Calculations on orthorhombic MgPb2ZnTe4 (Pmm2) with PBEsol (remark: without LO-TO splitting) yield a top optical phonon of 231 cm-1. With DSH, we obtain for trigonal Ga2SiGeO6 (P31m) a calculated band gap of 6.0 eV. Calculations on Zr4TiS5 (C2/m) with r²SCAN yield an energy of formation of -1.6 eV/atom. With HSE06, we obtain for rhombohedral NaBe4P3 (R-3m) (using the NaBe4As3 cell parameters) a calculated smallest direct gap of 2.652 eV. Calculations on monoclinic C8H8N4O2 (P2_1/c) (external pressure of 0.5 GPa) with r2SCAN+D3(BJ)-ATM yield a volume of 9 Å³/atom. When C8H8N4O2 (P21/c) at ambient pressure is measured, the volume is 8.95 Å³/atom (100 K, diffraction). With LDA, we obtain for TaW2SiMo2 (I4/mmm) an energy of formation of 0.0 eV/atom. With HSE06, we obtain for tetragonal WNi4Al3 (I4/mmm) (+2% strain along the [001] axis, no transverse cell relaxation) a calculated band gap of 0.0 eV. With r²SCAN, we obtain for monoclinic V2NiAs (P2_1/m) a volume of 13 Å³/atom.